cubic AgS (No. 216) by PBE+D3(BJ) => mean atomic volume 22.3 A^3/atom
tetragonal Mo2Fe2N (No. 123) by DFT (PBEsol) => mean atomic volume 11.3 A^3/atom
trigonal Sn3C2Ge (No. 156) by DFT-LDA => mean atomic volume 19.3 A^3/atom
rhombohedral Cd2SSe (No. 166) by DFT (r2SCAN) => mean atomic volume 21.7 A^3/atom
tetragonal K2TaNbO6 (No. 99), [100] axis strained uniaxially by -1.5% by DFT (PBE) => mean atomic volume 13.2 A^3/atom
monoclinic SnBr4 (tetrabromostannane) (No. 14) by r2SCAN+D3(BJ) => mean atomic volume 36.3 A^3/atom [experimental value: volume = 38.96 Å³/atom (diffraction)]
tetragonal TiGeO4 (No. 115) by DFT (PBE) => mean atomic volume 10.2 A^3/atom
KEuHfMoO6 (F-43m) by PET-OMat-S (machine-learned potential) => mean atomic volume 13.5 A^3/atom